Computed values

[PET-MAD-S 1.6+D3(BJ) (machine-learned potential)] C40 tungsten disilicide: cell volume per atom = 13.1 A^3/atom; vs experiment: WSi2 (I4/mmm): volume 13.48 Å³/atom (diffraction)
[PET-OMat-S (machine-learned potential)] NbW₂AlN₄ (P3m1) (remark: without LO-TO splitting): highest-frequency Γ mode without LO–TO splitting = 807 cm^-1
[SevenNet-l3i5 (machine-learned potential)] NaRbSeO₄ (I-4): C11 = 35.72 GPa, C12 = 17.32 GPa, C13 = 17.42 GPa, C33 = 22.98 GPa, C44 = -5.44 GPa
[WC] LaIrAl (P-62m) (remark: doubtful: it includes the strain energy of another functional's geometry): E_f = -0.78 eV per atom
[LDA] TiMoPtNi (Pmmm): density of states within about 0.2 eV of the Fermi energy = 0.780 states/eV per atom, average Fermi velocity = 3.993 10⁵ m/s
[GGA-PBEsol] germanium dioxide (Ibam): cell volume per atom = 14.9 A^3/atom; vs experiment: GeO2 (P42/mnm): volume 9.22 Å³/atom (diffraction)
[MACE-MPA-0 (machine-learned potential)] Ca2Ga3Al (Cm) (remark: without LO-TO splitting): highest-frequency Γ mode without LO–TO splitting = 256 cm^-1
[HISS+SOC] TiTa₂W₃ (Cmm2): cell volume per atom = 16.6 A^3/atom
[GGA-PBEsol] La₃YSe₆ (P3m1): E_f = -1.90 eV per atom
[r²SCAN] ZrNb₃C₂N₂ (P3m1), on the lattice of TaNb3C2N2: ρ(300 K) = 72.0 μΩ-cm
[GGA-PBEsol] ordered BaSe₀.₂₅S₀.₅Te₀.₂₅ (Pmmm), +1.5% uniaxial strain along [001]: lowest zone-center optical phonon frequency (negative if imaginary) = 38.28 cm^-1, direction-averaged optical dielectric constant = 5.464, direction-averaged n(0) = 2.338
[MACE-MPA-0 (machine-learned potential)] WZ indium phosphide, -2.4% uniaxial strain along [11-20], other dimensions held: strain energy = 5.236 meV per atom, uniaxial tensile stress (negative in compression) = -2.667 GPa